Computed values

Task: estimate the r²SCAN result for PbGeSi4N8 (space group I-4) (+3% shear strain between [100] and [001]).
Answer: electron effective mass m* 0.42 m0

Task: estimate the GGA-PBEsol result for tetragonal Cr-Mn-Pt compound CrMnPt$_6$ (space group P4/mmm) (-1% biaxial strain in the (110) plane) (remark: doubtful).
Answer: energy relative to the unstrained structure 4.007 meV per atom

Q: What does HSE12 give for tetragonal V-Rh-Pd compound VRhPd$_6$ (space group P4/mmm) (remark: doubtful: the run may have ended in a false, metastable or unconverged electronic or spin state)?
A: The net magnetic moment μ is 0.03 μ_B/atom.

Q: What does SOGGA give for hexagonal WO$_3$ (space group P6/mmm) (+3.38% shear strain between [1-100] and [0001])?
A: The calculated E$_{gap}$ is 0.56 eV.
In experiments on WO3 (hexagonal, P6/mmm), the band gap is 2.74 eV (nanostructure, UV-vis diffuse reflectance).

Q: What does PET-OMat-S (machine-learned potential) give for tetragonal YCr$_2$Si$_2$ (yttrium chromium silicide) (space group I4/mmm) (-1% biaxial strain in the (001) plane)?
A: The energy relative to the unstrained structure is 1.099 meV per atom and the ⟨σ$_∥$⟩ (tension positive) is -1.111 GPa.

Task: estimate the GGA-PBEsol result for orthorhombic Ca$_3$YNP$_2$ (space group Immm) (+0.75% uniaxial strain along [001]).
Answer: calculated E$_{gap}$ 0.47 eV

Task: estimate the MACE-MPA-0+D3(BJ) (machine-learned potential) result for trigonal Sb$_4$S$_3$Se$_2$Te (space group P3m1) (+1.5% uniaxial strain along [1-100], other dimensions held).
Answer: energy relative to the unstrained structure 1.072 meV per atom and tension-positive uniaxial stress 0.849 GPa

Task: estimate the TPSS result for orthorhombic HgPb$_3$Se$_2$Te$_2$ (space group Cmmm) (+2.4% biaxial strain in the (010) plane) (remark: doubtful).
Answer: energy relative to the unstrained structure 12.69 meV per atom

Task: estimate the r²SCAN+D3(BJ) result for trigonal Ga$_2$Al$_2$Se$_3$S (space group P3m1) (at 1 GPa).
Answer: ΔV/V$_0$ -3.101 %

Task: estimate the MS2 result for TaSn3S8 (space group P-3m1) (-1.5% biaxial strain in the (0001) plane).
Answer: average DOS within approximately ±0.4 eV of the Fermi level 0.151 states/eV per atom

Q: What does GGA-PBEsol give for cubic ScPd$_3$B (scandium palladium boride) (space group Pm-3m)?
A: The polycrystalline Poisson's ratio ν (Hill average) is 0.439.

Task: estimate the GGA-PBEsol result for orthorhombic Hf-Sc-Pt-Ag compound HfSc$_2$Pt$_2$Ag$_3$ (space group Amm2) (at 10 GPa).
Answer: mean atomic volume 17.1 Å3/atom